Calculations on orthorhombic V$_{2}$Cu$_{3}$Ni$_{3}$ (Pmmm) with DFT (r2SCAN) yield a magnetic moment of 0.63 μB per atom.
With DFT (PBEsol), we obtain for tetragonal NpRu$_{2}$Si$_{2}$ (I4/mmm) a magnetic moment of 0.68 μB per atom.
With DFT (r2SCAN), we obtain for V4Pd4AgAu3 (C2) (+0.5% biaxial strain in the (001) plane) a magnetic moment of 0.57 μB per atom.
With BLYP, we obtain for YbMnSb2 (P4/nmm) (spins up-up-down-down) (remark: 4f moments left out) a magnetic moment of 0.00 μB per atom.
With BEEF-vdW, we obtain for cubic Mn$_{2}$FeAs (F$\bar{4}$3m) (+2% equibiaxial strain in (110)) (remark: doubtful) a magnetic moment of 0.75 μB per atom.
With MS-PBEl, we obtain for hexagonal CrCoGe (P$\bar{6}$2m) a magnetic moment of 0.92 μB per atom.
Calculations on CoZr4N5 (I4/m) (spins alternating (110) planes) with DFT (r2SCAN) yield a magnetic moment of 0.00 μB per atom.
With DFT (r2SCAN), we obtain for MnGe (P213) a magnetic moment of 1.26 μB per atom. In experiments on it, the saturation moment per atom is 1 μB (cubic B20 (FeSi type), ceramic, high-field magnetisation).
With DFT-LDA, we obtain for cubic VPt$_{7}$ (Fm$\bar{3}$m) (remark: doubtful) a magnetic moment of 0.14 μB per atom.
With hybrid DFT (HSE06), we obtain for monoclinic Sr$_{2}$IrInO$_{6}$ (C2/m) a magnetic moment of 0.20 μB per atom.
Calculations on tetragonal FeSi$_{5}$ (I4/mcm) (in the FeGa$_{5}$ lattice) with hybrid DFT (HSE06) yield a magnetic moment of 0.39 μB per atom.
Calculations on orthorhombic MnAu$_{5}$ (Pmmn) (+2.4% equibiaxial strain in (100)) with BEEF-vdW yield a magnetic moment of 0.71 μB per atom.
Calculations on orthorhombic VTe (Cmcm) (+2.4% [100] uniaxial strain, lateral dimensions fixed) with hybrid DFT (HSE06) yield a magnetic moment of 0.00 μB per atom.
With hybrid DFT (HSE06), we obtain for TiTaFePt (F-43m) (remark: doubtful) a magnetic moment of 0.28 μB per atom.
With DFT-LDA, we obtain for Co2AlGe (Fm-3m) a magnetic moment of 0.25 μB per atom.
Calculations on hexagonal LaCo (P6$_{3}$/mmc) (-0.5% equibiaxial strain in (0001)) with DFT (r2SCAN) (remark: doubtful) yield a magnetic moment of 0.29 μB per atom.